{"compound": "Ge₇Si", "space_group": "P3m1", "system": "-1.5% uniaxial strain along [11-20]", "method": "Tersoff (force field)", "remark": "without LO-TO splitting", "highest zone-center phonon [cm-1]": 431}
{"compound": "Ta3Nb3C2B4", "space_group": "P-3m1", "method": "GGA-PBEsol", "volume [Å³/atom]": 11.6}
{"compound": "Mn₂STe", "space_group": "R3m", "system": "+2.25% shear strain between [0001] and [11-20]", "method": "SevenNet-l3i5 (machine-learned potential)", "energy relative to the unstrained cell [meV/atom]": 0.453, "shear stress [GPa]": 0.244}
{"compound": "CoIrTi2CuAl5", "space_group": "Pm", "method": "GGA-PBEsol", "density of states within about 0.2 eV of the Fermi level [states/eV per atom]": 0.521}
{"compound": "Mg₂VO₄", "space_group": "Fd3̄m", "method": "MACE-MPA-0 (machine-learned potential)", "shear modulus (Hill average) [GPa]": 74.23, "Young's modulus (Hill average) [GPa]": 192.1, "elastic constant C11 [GPa]": 232.7, "elastic constant C12 [GPa]": 117.0, "elastic constant C44 [GPa]": 87.71}
{"compound": "RbO₃I", "space_group": "R3m", "method": "GGA-PBE", "static dielectric constant": 8.2}
{"compound": "PbSnO₃", "space_group": "Amm2", "method": "GW (G0W0@PBEsol)", "calculated smallest direct gap [eV]": 3.064, "measured": "PbSnO3 (Fd-3m): band gap = 2.8 eV (powder, UV-vis diffuse reflectance)"}
{"compound": "Ti₄C₃N", "space_group": "Pm3̄m", "system": "+0.8% biaxial strain in the (001) plane", "method": "GFN1-xTB (tight binding)", "energy relative to the unstrained cell [meV/atom]": 2.046, "mean in-plane stress, positive in tension [GPa]": 3.721}
{"compound": "HfZrSe₄", "space_group": "I4̄m2", "system": "at 1.5 GPa", "method": "MACE-MPA-0 (machine-learned potential)", "remark": "without LO-TO splitting", "highest zone-center phonon [cm-1]": 151}
{"compound": "MnZnO₂", "space_group": "Pmc2₁", "method": "rigid-ion Morse (force field)", "bulk modulus [GPa]": 113}
{"compound": "MoIrSi", "space_group": "F-43m", "method": "LDA", "volume [Å³/atom]": 16.1}
{"compound": "Pb₃HfZr₂O₉", "space_group": "Cmmm", "method": "GGA-PBE", "volume [Å³/atom]": 14.6}
{"compound": "Hf₃Si₃N₈", "space_group": "P6̄", "method": "PET-MAD-S 1.6+D3(BJ) (machine-learned potential)", "elastic constant C44 [GPa]": 39.79, "Poisson's ratio (Hill average)": 0.351, "longitudinal speed of sound in a polycrystal [km/s]": 5.609, "transverse speed of sound in a polycrystal [km/s]": 2.685, "elastic Debye temperature [K]": 379.7}
{"compound": "TlNbC₂", "space_group": "P6₃mc", "method": "MACE-MPA-0+D3(BJ) (machine-learned potential)", "remark": "without LO-TO splitting", "highest zone-center phonon [cm-1]": 553}
{"compound": "Ba2SrSn3O9", "space_group": "P4/mmm", "method": "vdW-DF-cx", "remark": "doubtful: it includes the strain energy of another functional's geometry", "formation energy [eV/atom]": -2.40}
{"compound": "Zr₂SSe₃", "space_group": "P3m1", "method": "GW (G0W0@PBE)", "calculated band gap [eV]": 0.71}